[Boltzmann equation in PET-OMat, on a structure that the potential relaxed and DFT didn't] Nd2NiSiO6 in R-3, temperature: 300: Tr(κL)/3 at 300 K (BTE, ML interatomic potential) = 2.24 W/m-K, κph at 300 K along the most thermally conductive direction, from the BTE using a machine learning potential (MLP) = 2.38 W/m-K, lowest directional lattice thermal conductivity at 300 K from the Boltzmann transport equation with a machine-learning interatomic potential = 2.17 W/m-K, ratio of κL along the most conductive direction to that along the least conductive at 300 K (Boltzmann transport, ML interatomic potential) = 1.10, isotopically pure mean κL at 300 K (MLIP, BTE) = 2.25 W/m-K, average phonon linewidth-to-frequency ratio at 300 K from the Boltzmann transport equation with a machine-learned interatomic potential = 4.25 %
[perturbation theory (r2SCAN)] ordered In0.4Al0.6Sb in C2, temperature: 300, bands: hse06, carriers: electrons, doping: 19: electronic relative permittivity εel provided to AMSET = 11.6
[r2SCAN+U] BiNiO3 in P212121: calculated density = 8.50 g/cm3
[DD-r2SCANH with spin-orbit coupling] BiTiF7 in P21: calculated band gap = 7.09 eV
[r2SCAN+U] K2NiO2 in I4/mmm: V/N = 19.7 Å^3/atom; vs measured: volume 20.06 Å³/atom (diffraction)
[r2SCAN+rVV10] Hf2WTe2 in I4/mmm: calculated band gap = 0.00 eV
[G0W0@r2SCAN, with r2SCAN's spin-orbit correction] LiGaO2 in P41212, wavelength: 193, thickness: 1200, diameter: 40, bias: 3, gap: G0W0, bands: semilocal: calculated band gap energy Eg of the photodiode material = 6.25 eV
[DFT (r2SCAN)] AgAlSi2As2P2 in P-4: V/N = 20.8 Å^3/atom
[HSE06 with spin-orbit coupling] PbAl6P6Se2S24 in P1: energy gap Eg from the HSE06 hybrid functional with spin–orbit interaction = 1.89 eV, HSE06 spin splitting at the valence band maximum = 20 meV, linear-in-k spin-splitting parameter of the valence band edge from HSE06 = 0.35 eV Å, Rashba contribution to the spin texture at the valence band edge (HSE06) = 15 %, HSE06 share of the spin texture along one axis near the VBM = 96 %, overall weight of one spin axis in the VB-edge spin texture with the HSE06 hybrid functional = 95 %
[Boltzmann equation in r2SCAN] Cu2SiO3 in Cmc21: off-diagonal share of the lattice thermal conductivity at 300 K from r2SCAN Boltzmann transport = 9.65 %, lattice thermal conductivity anisotropy ratio κ_max/κ_min at 300 K (BTE, r2SCAN) = 1.65, κ_lat along the lowest-conductivity axis (T = 300 K, BTE, r²SCAN) = 2.84 W/m-K, mean relative phonon linewidth at 300 K (BTE, r2SCAN) = 2.80 %, Tr(κL)/3 at 300 K from DFT (r2SCAN) and the Boltzmann transport equation = 3.68 W/m-K
[DFT (r2SCAN)] Li2ZnAl2(CN2)5(2 0 1) surface in C222 (remark: may be polar): surface energy = 0.75 J/m^2
[r2SCAN+rVV10] In2BrCl2(2 1 0) surface in P4/mmm (remark: perhaps lowered by a distortion): surface energy = 0.07 J/m^2
[DFT (r2SCAN)] SrY2Te8Se2 in P-4m2: spin polarization of the current (negative for minority spin) = 0.00 %, min. plasma freq. over all directions = 0.24 eV, ωp (maximum over directions) = 8.61 eV, ρλ product = 16.2 10⁻¹⁶ Ω m², ρ0λ along the optimal transport axis = 10.8 10⁻¹⁶ Ω m², Fermi velocity (RMS average) = 15.59 10⁵ m/s
[Eliashberg theory (on r2SCAN's linear response, with PBEsol's spin-orbit correction)] Ge2Te3 in P-31m: Sommerfeld coefficient γ (r2SCAN, SOC-corrected where applicable) = 9.90 mJ/(mol K²), anisotropic Eliashberg Tc (r2SCAN, with any spin-orbit correction) = 1.7 K, electron-phonon coupling strength = 0.61, isotropic Eliashberg Tc = 1.5 K, r2SCAN London penetration depth λL in the clean limit, including any SOC correction = 107 nm, clean-limit coherence length (r2SCAN, with any SOC correction) = 197 nm
[DFT (r2SCAN)] V2SiO5 in Fddd: magnetic moment = 0.00 μB per atom
[r2SCANh] BaTiOF4 in C2/c: formation enthalpy = -3.89 eV atom⁻¹